DFT (PBE) predicts that the (11-20) surface of Au-Pd-Sn compound AuPdSn2 (P-3m1) (4.2 Å film) has a specific surface energy of 0.60 J/m^2.

DFT (PBEsol) gives magnesium zinc oxide (MgZn2O3) (Imm2) a formation energy of -1.89 eV/atom.

HSE06@PBE gives SeS5 (C2) a calculated E_gap of 2.34 eV.

DFT-LDA predicts that Y6GaC2Pb (P4/mmm) has a formation energy of -0.61 eV/atom.

DFT (PBEsol) gives the (11-20) surface of InAlN2 (P3m1) (9.9 Å film) a specific surface energy of 1.50 J/m^2.

DFT (PBE) predicts that Zn5S3Se2 (R3m) has a volume of 21.4 A^3/atom.

DFT (PBE) predicts that O substituting for C in a sheet of C (1 in 32) has an ionization potential of 4.00 eV.

In the lab, bulk LiInTe2 (tetragonal, I-42d) shows a band gap of 1.5 eV (direct). DFT (PBE) gives the (110) surface of chalcopyrite LiInTe2 (I-42d) (9.2 Å film) a calculated E_gap of 1.68 eV.

DFT (PBE) gives the Ag-Al compound AgAl3 (P2/c) a D(E) averaged from about 0.2 eV below to about 0.2 eV above EF of 0.361 states/eV per atom.

In the lab, Au (Fm-3m) shows a mean surface energy of 1.41 J/m² (at melting point, in vacuum, zero creep). LDA (VWN) gives the (111) surface of Au (Fm-3m) (11.8 Å film) (remark: doubtful: it includes the strain energy of another functional's geometry) a specific surface energy of 1.21 J/m^2.

PET-MAD-S 1.6 (machine-learned potential) gives the V_{Rh}[0] defect in rhodium ditelluride (RhTe2) (Pa-3) (24-atom cell, Te-rich) a formation enthalpy of -0.53 eV.

r2SCAN meta-GGA gives a (11-20)-oriented Ga5PAs2Sb2 surface (R3m) (4.1 Å film) an average distance from each atom to its closest neighbor of 2.431 Å, a geometric slab thickness excluding atomic radii of 3.014 Å and a shortest interatomic distance of 2.281 Å.

In experiments on Lu (P63/mmc), the volume is 29.50 Å³/atom (diffraction). CHGNet 0.3.0 (machine-learned potential) gives hexagonal close-packed lutetium a volume of 29.9 A^3/atom.

DFT-LDA gives gallium aluminum phosphide (Ga2AlP3) (P3m1) a volume of 19.8 A^3/atom.

PBE+D3(BJ) predicts that BiSbSeTe2 (P2_1/m) has a mean interlayer spacing ⟨d⟩ of 9.845 Å.

DFT (PBE) predicts that the (101) surface of titanium vanadium silicide (TiV4Si3) (I4/mcm) (8.5 Å film) has an average distance from each atom to its closest neighbor of 2.459 Å, a geometric slab thickness excluding atomic radii of 6.844 Å and a shortest interatomic distance of 2.391 Å.

SevenNet-0 (machine-learned potential) predicts that Hf2S (P63/mmc) has a volume of 19.5 A^3/atom.

r2SCAN+D3(BJ) predicts that a (110)-oriented beta-AgLi surface (Pm-3m) (8.9 Å film) has an electron work function of 3.40 eV.

r2SCAN meta-GGA predicts that Zn substituting for Sn in GaSn (I-4m2) (1 in 16) (remark: doubtful: it includes the strain energy of another functional's geometry) has a substitution energy of 0.50 eV.

r2SCAN+D3(BJ)-ATM predicts that the P_{i}[0] defect in Ga2In6PAs7 (Pm) (32-atom cell, from the pure elements) (remark: doubtful: it includes the strain energy of another functional's geometry) has a formation enthalpy of 2.61 eV.

DFT (PBE) gives a (110)-oriented CsCl-type HgLa surface (Pm-3m) (11.1 Å film) an average distance from each atom to its closest neighbor of 3.305 Å, a geometric slab thickness excluding atomic radii of 8.264 Å and a shortest interatomic distance of 3.242 Å.

LAK gives the (001) surface of silver diphosphide (AgP2) (P2_1/c) (14.2 Å film) an ionization potential of 5.37 eV.

RPBE predicts that the (001) surface of hafnium titanium nitride (HfTi2N3) (Immm) (18.5 Å film) has a D(E) averaged from about 0.2 eV below to about 0.2 eV above EF of 0.417 states/eV per atom.

SevenNet-l3i5 (machine-learned potential) predicts that aluminum monoxycarbide (Al2CO) (R3m) has a formation energy of -1.15 eV/atom.

DFT (PBE) predicts that a neutral As vacancy in Nb2AsP (Imm2) (under +2% of biaxial strain in the (001) plane ({001} on the underlying tetragonal axes), 36-atom cell) has an average outward breathing displacement of the defect's nearest neighbours of 0.005 Å and a maximum host-atom displacement Δr_max of 0.068 Å.

MACE-MPA-0 (machine-learned potential) gives a (100)-oriented TiGeO4 surface (Pmn2_1) (7.3 Å film) a specific surface energy of 1.56 J/m^2.

DFT (PBE) predicts that tantalum tungsten silicide (TaW2Si6) (Fmmm) has a D(E) averaged from about 0.2 eV below to about 0.2 eV above EF of 0.261 states/eV per atom.

HSE06@PBE gives the Sb_{Al}[0] defect in In3AlSbAs3 (R3m) (32-atom cell) a calculated max. energy gap near EF of 0.572 eV and a calculated energy of the lowest unoccupied state relative to the highest occupied state of 0.572 eV.

MS2 predicts that ZnCd4Se4S (Cm) (remark: doubtful: it includes the strain energy of another functional's geometry) has a formation energy of -0.58 eV/atom.

DFT (PBE) gives the (0001) surface of hafnium antimonide (Hf3Sb) (P6_3/mmc) (7.7 Å film) a D(E) averaged from about 0.2 eV below to about 0.2 eV above EF of 1.092 states/eV per atom.

revPBE predicts that the Zr_{Na} defect in sodium copper arsenide (NaCuAs) (P6_3/mmc) (1 in 8) (remark: doubtful) has a D(E) averaged from about 0.4 eV below to about 0.4 eV above EF of 0.422 states/eV per atom.

DFT-LDA gives Pb substituting for Al in GaAl3N4 (P-43m) (1 in 12) a net μ_spin per cell of 0.926 μ_B and a max. atomic spin moment ms of 0.163 μ_B.